N12 gives vanadium at the Ti position in ordered Hf0.5Ti0.5Mn2 (F-43m) (1 of 4 replaced) a substitution energy E_sub of 0.7 eV. MS-PBEl gives a v(Al)[0] center (site 3 of 6) in Al6Cu3Ru (P3m1) (30-atom supercell, elemental reference states) (remark: doubtful: it includes the strain energy of another functional's geometry) an energy of formation of 3.0 eV. GGA-PBEsol gives an Ir(In)[0] center in InIr2Sr2Si (P4mm) (24-atom supercell, elemental reference states) an energy of formation of 1.3 eV. When GaP0.75As0.25 (alloy, F-43m) is measured, the band gap is 2.12 eV (300 K, indirect, single-crystal epitaxial film, optical measurement). B3LYP gives Ga4P3As (P2221) a calculated widest DOS gap near the Fermi level EF of 2.537 eV and a calculated HOMO-LUMO gap of 2.537 eV. TM predicts that the (100) face of HfSbTe (Immm) (5.8 Å slab) (remark: doubtful: it includes the strain energy of another functional's geometry) has a γ_surf of 1.2 J/m^2. PBEsol+D3(BJ) predicts that a Sn(Ga) center (next to 2 As and 2 P) in Ga3PAs2 (C222) (with 8.33% tin) has a calculated widest DOS gap near the Fermi level EF of 0.539 eV and a calculated HOMO-LUMO gap of 0.000 eV. HSE06 hybrid DFT predicts that TiWO4 (P2_1) has a calculated direct band gap of 0.600 eV. HSE06 hybrid DFT gives a Sc(i)[0] center in Sc2LuYO6 (R3) (supercell of 40 atoms) a calculated widest DOS gap near the Fermi level EF of 4.778 eV and a calculated HOMO-LUMO gap of 0.000 eV. DFT-LDA predicts that SnSO (P2_13) has an excess enthalpy over a mechanical mixture of Pa-3 SnO2 and Pa-3 SnS2 of 73.57 meV/atom. GGA-PBEsol predicts that Ru2ZrBa3O9 (P6_3/mmc) has a heat of formation of -2.4 eV/atom. vdW-DF-cx gives a v(W)[0] center (site 2 of 2) in W2Ta3N5 (Amm2) (50-atom supercell, elemental reference states) (remark: doubtful: it includes the strain energy of another functional's geometry) an energy of formation of -1.3 eV. HSE06 hybrid DFT gives Sc3Te4 (Pbam) a near-Fermi-level density of states (DOS, window half-width ≈ 0.4 eV) of 0.276 states/eV per atom. r2SCAN meta-GGA predicts that SnAgScS4 (Imma) has a hole effective mass (harmonic mean over directions) of 0.606 m₀, a VRH shear modulus G of 24.43 GPa, an aggregate Young's modulus Y (VRH) of 65.78 GPa, a VRH Poisson's ratio of 0.346, a longitudinal wave velocity of the polycrystalline aggregate of 4.940 km s⁻¹ and a polycrystalline shear wave velocity of 2.395 km s⁻¹. GGA-PBEsol gives ordered Sn0.5Ge0.25Si0.25O2 (P2/m) an electron effective mass of 0.23 m₀. r2SCAN meta-GGA gives a Ge(Al)[0] center (next to 1 Al and 2 Ge) in SnAl2Sr3Ge (Imm2) (supercell of 35 atoms) a near-Fermi-level density of states (DOS, window half-width ≈ 0.4 eV) of 0.305 states/eV per atom. r2SCAN meta-GGA gives a Ru(Pt) center in PtTe (R-3m) (1 of 14 replaced) a near-Fermi-level density of states (DOS, window half-width ≈ 0.4 eV) of 0.479 states/eV per atom. mBEEF predicts that La4GeBiTe2 (P2/m) has a near-Fermi-level density of states (DOS, window half-width ≈ 0.4 eV) of 0.363 states/eV per atom. As measured, FeSi (P213) has a formation enthalpy of -78.659 kJ/mol, or -0.40762 eV/atom (298 K). r2SCAN meta-GGA predicts that B2 FeSi (remark: doubtful) has a heat of formation of -0.3 eV/atom. MACE-MPA-0 (machine-learned potential) gives the (10-10) face of In3Pt2 (P-3m1) (3.9 Å slab) a γ_surf of 1.0 J/m^2. PET-OMAD-S (machine-learned potential) predicts that W3Si5Ge (C2) has a VRH shear modulus G of 131.3 GPa, an aggregate Young's modulus Y (VRH) of 326.2 GPa, a frequency of the highest optical mode at Γ in the computed cell of 405.8 1/cm, an excess enthalpy over a mechanical mixture of P6222 WSi2 and P6222 WGe2 of 13.30 meV/atom, a VRH Poisson's ratio of 0.242 and a longitudinal wave velocity of the polycrystalline aggregate of 6.099 km s⁻¹. MS-B86bl gives the (10-10) face of Sn2AgPd2 (P-3m1) (3.9 Å slab) (remark: doubtful: it includes the strain energy of another functional's geometry) a γ_surf of 1.2 J/m^2. HSE06 hybrid DFT gives the (001) face of Al3Pt2Sr2 (C2/m) (6.5 Å slab) (remark: doubtful) an electron work function of 3.4 eV. PET-OMat-S (machine-learned potential) predicts that a neutral As vacancy in CaAsN (P21/m) (48-atom cell, from the pure elements) has an energy of formation of 2.6 eV. GGA-PBEsol predicts that the (110) face of Pd8Mo (I4/mmm) (17.4 Å slab) has an electron work function of 5.0 eV. vdW-DF-C09 predicts that GaSc4Te2Se (P2/m) has a near-Fermi-level density of states (DOS, window half-width ≈ 0.4 eV) of 0.431 states/eV per atom. GGA-PBEsol gives a Se(N) center (next to 3 Be and 1 P) in Be2PN3 (Cmc2_1) (1 of 18 replaced) (remark: doubtful: two programs disagree under PBEsol) a calculated widest DOS gap near the Fermi level EF of 1.808 eV. HSE06 hybrid DFT gives Cr2Y2C3 (C2/m) a near-Fermi-level density of states (DOS, window half-width ≈ 0.4 eV) of 0.373 states/eV per atom. HSE12s gives the (0001) face of Mo3Ta2 (R-3m) (9.3 Å slab) (remark: doubtful: it includes the strain energy of another functional's geometry) a γ_surf of 3.9 J/m^2. r2SCAN meta-GGA predicts that the (010) face of PtHfSi2 (Pmn2_1) (5.7 Å slab) has an electron work function of 4.6 eV. As measured, Sr3SiO (Pnma) has an optical gap of 0.84 eV (from a Tauc plot for a direct gap, at room temperature, by diffuse reflectance, on a pressed powder). HSE06 hybrid DFT gives Sr3SiO (Imma) a calculated VBM–CBM gap of 0.6 eV. GGA-PBEsol gives the (001) face of Sn2InAu8 (C2/m) (19.3 Å slab) (remark: doubtful: the cells may differ in a second way, such as a distortion that only some of them made, so their differences needn't come from the stated change) a γ_surf of 0.6 J/m^2. r2SCAN meta-GGA gives vanadium at the Cu position in L12 Cu3Au (1 of 24 replaced) (remark: doubtful) a total spin moment ms of the cell of 3.153 μ_B.